Computed values

Task: estimate the revM11 result for MgBe3Po4 (P-43m, #215).
Answer: theoretical band gap 5.83 eV

Task: estimate the DFT-PBEsol result for FeCo4Pd (P3m1, #156).
Answer: lattice parameter along the a axis 2.536 Å, c-axis lattice parameter 12.23 Å, crystallographic density Dx 9.702 g/cc and mean nearest-neighbour distance 2.448 Å

Task: estimate the DFT-r2SCAN result for ZrIn2 (I4_1/amd, #141).
Answer: lattice parameter along the a axis 4.407 Å, c-axis lattice parameter 27.41 Å, crystallographic density Dx 8.007 g/cc and mean nearest-neighbour distance 3.027 Å
As measured, it has a = 4.385, c = 27.23 Å (cell quoted from ICSD 640720).

Task: estimate the MS0 result for V3Se2Te4 (P3m1, #156) (on the lattice of Mo3Se2Te4).
Answer: D(E) averaged from about 0.2 eV below to about 0.2 eV above EF 0.332 states/eV per atom, spin polarisation of the electronic states near the Fermi level -3.80 % and max. atomic spin moment ms 1.234 μB

Task: estimate the DFT-HSE06 result for SrBi2TiO6 (R3, #146).
Answer: formation energy per atom -2.12 eV atom⁻¹

Q: What does MACE-MPA-0 (machine-learned potential) give for Cd3SnSe3Te (Amm2, #38)?
A: The volume per atom is 26.0 Å³ per atom.

Q: What does GW (G0W0 from HSE06) give for CdTiO3 (Pnma)?
A: The threshold energy for strong absorption (10 per micrometer) is 4.194 eV, the optical reflectivity at a wavelength of 589 nm is 17.09 %, the index of refraction at 589 nm is 2.409, the k (589 nm) is 0.000, the index of refraction at 193 nm is 1.728 and the k (193 nm) is 1.304.

Task: estimate the DFT-r2SCAN result for HfZr3O8 (C2/m).
Answer: volume per atom 12.8 Å³ per atom

Q: What does DFT-r2SCAN give for Fe2AsTe (P6_3/mmc, #194) (remark: doubtful: it relaxed to a cell whose proportions differ from the given one's by over 8%)?
A: The net spin moment is 1.56 μB/atom.

Q: What does MVS give for InAl3P4 (Amm2)?
A: The theoretical band gap is 1.93 eV.

Q: What does DFT-PBEsol give for BaPbTe2 (P4/mmm, #123)?
A: The volume per atom is 37.9 Å³ per atom.

Task: estimate the r2SCAN+D4 result for 15R-silicon carbide (+1.5% shear strain between [11-20] and [1-100]).
Answer: CBM effective mass 0.35 mₑ
Experiment gives unstrained SiC (15R, R3m) an electron mass of 1 m_e.

Q: What does DFT-r2SCAN give for Ag3Cu5 (P2/m, #10)?
A: The volume per atom is 13.8 Å³ per atom.

Q: What does PBEsol+DMFT give for nickel tungstate (P2/c, #13) (+4.5% uniaxial strain along [010], other dimensions held)?
A: The theoretical band gap is 3.40 eV.
When unstrained NiWO4 (monoclinic wolframite, P2/c) is measured, the band gap is 3.0 eV (powder, 300 K, optical absorption).

Task: estimate the DFT-r2SCAN result for MnB4 (Pnnm) (-0.75% uniaxial strain along [001]).
Answer: net spin moment 0.14 μB/atom

Q: What does PET-MAD-S 1.6 (machine-learned potential) give for MoWPt4 (C2/m) (-1.6% biaxial strain in the (100) plane)?
A: The volume per atom is 14.8 Å³ per atom.

Q: What does rVV10 give for C14H10N2 (P2_1/c, #14) (at 0.5 GPa)?
A: The lowest optical phonon frequency at Γ (imaginary shown as negative) is 57.44 1/cm.

Q: What does PET-OMAD-S (machine-learned potential) give for Nb2PtPd3 (Pmm2) (+0.75% biaxial strain in the (100) plane)?
A: The volume per atom is 15.4 Å³ per atom.

Q: What does PET-OMat-S+D3(BJ) (machine-learned potential) give for CH6BF4N3 (R3m, #160) (at 3 GPa)?
A: The volume per atom is 8.0 Å³ per atom.
Experiment gives CH6BF4N3 (R3m) at ambient pressure a volume of 9.73 Å³/atom (diffraction).

Q: What does DFT-PBEsol give for Ba2CaNb3O9 (P-3m1, #164)?
A: The volume per atom is 13.2 Å³ per atom.

Q: What does SevenNet-l3i5 (machine-learned potential) give for Sc8AsPBi6 (Immm, #71) (-0.5% biaxial strain in the (100) plane)?
A: The total energy per atom referenced to zero strain is 0.360 meV/atom and the mean in-plane normal stress in the tension-positive convention is -0.454 GPa.

Q: What does r2SCAN+D3(BJ) give for Hf2ZrSe4Te2 (Cm, #8) (at 4 GPa)?
A: The theoretical band gap is 0.00 eV.

Task: estimate the HISS result for MgTaAu6 (P4/mmm).
Answer: volume per atom 17.5 Å³ per atom

Q: What does DFT-PBEsol give for Hf5Se4 (I4/m)?
A: The K0 is 97 GPa.